Simulation summary

r²SCAN+rVV10 predicts that Mn substituting for Fe in CoFe (P-6m2) (1 in 18) has a density of states within about 0.4 eV of the Fermi level of 0.982 states/eV per atom, a spin polarisation near the Fermi level of -73.25 %, a net spin moment of the cell of 81.26 μB and a largest spin moment on one atom of 3.283 μB.
HSE06 predicts that Sr3TiRuO7 (I4mm) has a largest spin moment on one atom of 1.262 μB.
HSE06 predicts that a Ni substitutional on Cu in CaCuSn (P4/nmm) (1-in-8 replacement) has a substitution energy of 0.00 eV.
PBEsol predicts that elpasolite Cs2NaLaBr6 (Fm-3m) has a volume of 37.7 Å³ per atom.
MACE-MPA-0 (machine-learned potential) gives NaZn2InS4 (Cm) a shear modulus (Hill average) of 14.95 GPa, a Young's modulus (Hill average) of 40.27 GPa, a highest zone-centre vibration of the computed cell of 323.6 cm⁻¹, a Poisson's ratio (Hill average) of 0.347, a longitudinal speed of sound in a polycrystal of 4.249 km/s and a transverse speed of sound in a polycrystal of 2.059 km/s.
vdW-DF2 predicts that the Cs2LiCrBr6 (11-20) surface (P-3m1) (11.2 Å slab) has an ionization potential of 6.01 eV.
r²SCAN+D3(BJ) gives an Al substitutional on Si (6-fold site) in Sn2GeSi3N8 (C2/m) (1-in-6 replacement) a substitution energy of 0.09 eV.
PBEsol predicts that K2NaBP2 (C2/m) has a mean distance from Na to its 4 nearest neighbours of 2.886 Å.
r²SCAN-L predicts that ScPtGaAl (Cmc21) (remark: doubtful: it includes the strain energy of another functional's geometry) has an energy of formation of -0.92 eV per atom.
PET-OMat-S (machine-learned potential) gives Cd6ZnSe3Te4 (Cm) a bulk modulus of 39 GPa.
HSE06 gives P substituting for Te (next to 5 Pb and 1 Sn) in Pb3Sn2HgTe6 (Pm) (1 in 12) (remark: doubtful: the cells may differ in a second way, such as a distortion that only some of them made, so their differences needn't come from the stated change) a density of states within about 0.4 eV of the Fermi level of 0.241 states/eV per atom.
PBEsol+DMFT gives Sb substituting for Fe in FeIn2O4 (I41/amd) (1 in 4) a largest lasting moment of a d shell in the paramagnet of 3.860 μB and a largest instantaneous moment of a d shell of 3.880 μB.
mBEEF predicts that the Ca4SnP (101) surface (P4/mmm) (16.4 Å slab) (remark: doubtful: it includes the strain energy of another functional's geometry) has a surface energy of 0.49 J/m².
HSE12s predicts that the (010) surface of La2ZnTiO6 (P21/c) (11.2 Å film) (remark: doubtful: it includes the strain energy of another functional's geometry) has a surface energy of 1.12 J/m².
Measurements on Sc2GeO5 (C2/c) find a volume of 12.69 Å³/atom (diffraction). MACE-MPA-0 (machine-learned potential) predicts that Sc2GeO5 (C2/c) has a volume of 13.0 Å³ per atom.
HSE06 gives a Cd substitutional on Sb (5-fold site) in Sr2Ir4SnSb3 (C222) (1-in-9 replacement) (remark: doubtful: it includes the strain energy of another functional's geometry) a substitution energy of 1.68 eV.
PBEsol gives the TiIrCuAl (110) surface (F-43m) (10.7 Å slab) a density of states within about 0.2 eV of the Fermi level of 0.702 states/eV per atom.
r2SCAN gives Pt4Pd5Ge4 (P-1) a lattice constant a of 3.948 Å, a lattice constant b of 7.365 Å and a lattice constant c of 7.365 Å.
MS-B86bl predicts that the (100) surface of YMnFeGe2 (I-4m2) (7.8 Å film) has a density of states within about 0.2 eV of the Fermi level of 0.566 states/eV per atom, a spin polarisation near the Fermi level of 9.33 % and a largest spin moment on one atom of 3.662 μB.
r2SCAN predicts that Rb2CdZnF6 (Fm-3m) has an onset of strong absorption (10 per μm) of 6.225 eV, a reflectance at 589 nm of 4.356 %, a refractive index at 589 nm of 1.528, an extinction coefficient at 589 nm of 0.000, a refractive index at 193 nm of 1.839 and an extinction coefficient at 193 nm of 0.212.
PBEsol predicts that Sc3CoZn2 (P4/mmm) (remark: without LO-TO splitting) has a top optical phonon of 278 cm⁻¹.
r2SCAN predicts that a neutral vacant Y site (14-fold site) in Y3NbRu4 (P4/mmm) (calculated in a cell of 32 atoms) has a mean outward shift of the defect site's first shell of neighbours of -0.021 Å and a largest shift of a host atom of 0.130 Å.
HSE06 gives the (100) surface of BaRh2Zn2 (I4/mmm) (6.7 Å film) a computed band gap of 0.00 eV.
PET-MAD-S 1.6 (machine-learned potential) gives a neutral vacant C site in Ta4AuSiC2 (P-6m2) (pure-element reservoirs, 32-atom supercell) a defect formation energy of 2.26 eV.